Calculated properties

NiMg₂LaSr in P4/mmm was studied in r²SCAN, where its shortest La–Ni bond length equals 2.54 Å, its shortest Mg–Ni bond length equals 2.65 Å and its shortest Sr–Mg bond length equals 3.67 Å. Within r²SCAN, CuFeGe₄ in I4/mcm is found to have a density of states at the Fermi level of 0.38 per eV per atom. Within r²SCAN, Pd₂NaS₃ in P-3m1 is found to have a m_e* (∥ ab) of 0.37 m0 and a c-axis electron effective mass of 24 m0. Pd₂MnSc in Fm-3m was studied in r²SCAN, where its density of states at the Fermi level equals 0.53 per eV per atom. RbBaNpO4 in I4mm was studied in r2SCAN+U, where its absolute local spin moment on Np including SOC equals 1.64 μB. Within r²SCAN, Al₂Pd₃La₂ in Cmcm is found to have a modulus of rigidity (G) of 18.9 GPa, a Young's modulus of elasticity of 52.9 GPa, a negative ratio of transverse to axial strain of 0.40, a density ρ of 7.22 g/cm³, a K of 87.8 GPa and a universal anisotropy factor A_U of 6.8. When Al13Co4 (Pmn21) is measured, the volume is 14.27 Å³/atom (diffraction). monoclinic Al₁₃Co₄ in C2/m was studied in r²SCAN, where its volume per atom equals 14.0 Å³ per atom. Within r²SCAN, Fe2Pd3Au3 in Pmmm is found to have a PDOS(E_F) of iron 3d orbitals per eV per atom of Fe of 0.76, a PDOS(E_F) of palladium 4d orbitals per eV per atom of Pd of 0.16 and a PDOS(E_F) of gold 5d orbitals per eV per atom of Au of 0.063.